Calculated properties

Formula; Symmetry; System; Theory; Remark; Result; lab value
YSc2InN4; Cmmm, #65; neutral antisite In on the Sc sublattice, 32-atom host supercell; GW (G0W0@PBEsol); -; "calculated maximum gap around the Fermi energy 1.898 eV; calculated energy separation between the highest filled and lowest empty states 1.898 eV"; -
Mg2SnSiN4; P21, #4; -; HSE06 hybrid DFT; -; "calculated maximum gap around the Fermi energy 3.670 eV; calculated energy separation between the highest filled and lowest empty states 3.670 eV"; -
Sr3CaS4; Cmmm; -; HSE06 hybrid DFT; -; "calculated maximum gap around the Fermi energy 3.430 eV; calculated energy separation between the highest filled and lowest empty states 3.430 eV"; -
Tl3TaS4; I-43m, #217; -; rev-vdW-DF2; -; "calculated maximum gap around the Fermi energy 2.470 eV; calculated energy separation between the highest filled and lowest empty states 2.470 eV"; optical gap 2.6 eV (optical transmittance edge)
silver aluminate; Pna21, #33; Ag-site Y, 1 out of 8; DFT (PBEsol); doubtful; calculated maximum gap around the Fermi energy 0.646 eV; undoped AgAlO2 (orthorhombic β, Pna21): band gap 2.95 eV
TaNbO5; C2, #5; neutral antisite Ta on the Nb sublattice, 28-atom host supercell; r2SCAN meta-GGA; -; "calculated maximum gap around the Fermi energy 3.303 eV; calculated energy separation between the highest filled and lowest empty states 3.303 eV"; -
Ga2Al4AsSb5; Pmm2, #25; Ga-site Ge, 1 out of 8; HSE06 hybrid DFT; -; "calculated maximum gap around the Fermi energy 0.746 eV; calculated energy separation between the highest filled and lowest empty states 0.000 eV"; -
chalcopyrite silver gallium selenide; I-42d, #122; -; r2SCAN+rVV10; -; "calculated maximum gap around the Fermi energy 0.845 eV; calculated energy separation between the highest filled and lowest empty states 0.845 eV"; band gap 1.8 eV (chalcopyrite, 298 K, direct)
Sr2Zn2As3; C2/m; -; r2SCANh; -; "calculated maximum gap around the Fermi energy 0.781 eV; calculated energy separation between the highest filled and lowest empty states 0.781 eV"; -
Cs2Hg3I8; Cm; neutral I vacancy (site 2 of 5), 26-atom cell; r2SCAN0; doubtful; calculated maximum gap around the Fermi energy 1.955 eV; -
SnGe4SiN8; I-4, #82; neutral antisite Si on the Ge sublattice, 28-atom host supercell; TM; -; "calculated maximum gap around the Fermi energy 1.944 eV; calculated energy separation between the highest filled and lowest empty states 1.944 eV"; -
delafossite copper indium oxide; -; Cu-site Mn, 1 out of 7; sX-LDA; doubtful: the moment doesn't fit the electron count, so bands are partly filled on this k-mesh; "calculated maximum gap around the Fermi energy 1.343 eV; calculated energy separation between the highest filled and lowest empty states 0.000 eV; M_tot per cell 4.55 Bohr magnetons; largest single-site spin moment (m_max) 4.583 Bohr magnetons"; -
CsCdVCl6; P312, #149; neutral native Cl interstitial, 27-atom host supercell; DFT (PBEsol); doubtful; calculated maximum gap around the Fermi energy 1.142 eV; -
TaIrGe; F-43m, #216; Ir-site Co, 1 out of 8; DD-PBE0; -; "calculated maximum gap around the Fermi energy 1.277 eV; calculated energy separation between the highest filled and lowest empty states 1.277 eV"; undoped TaIrGe (cubic half-Heusler (LiAlSi-type), F-43m): band gap 1.64 eV (ceramic, 300 K, UV-vis diffuse reflectance)
Cs2PdH4; P42/mnm, #136; -; DD-PBE0; -; "calculated maximum gap around the Fermi energy 5.634 eV; calculated energy separation between the highest filled and lowest empty states 5.634 eV"; -
Ni2GeO4; Fd-3m; Rh substituting for Ge, 1 in 4; DD-RSH-CAM; doubtful; "calculated maximum gap around the Fermi energy 2.253 eV; calculated energy separation between the highest filled and lowest empty states 2.253 eV; M_tot per cell 15 Bohr magnetons; largest single-site spin moment (m_max) 1.800 Bohr magnetons"; -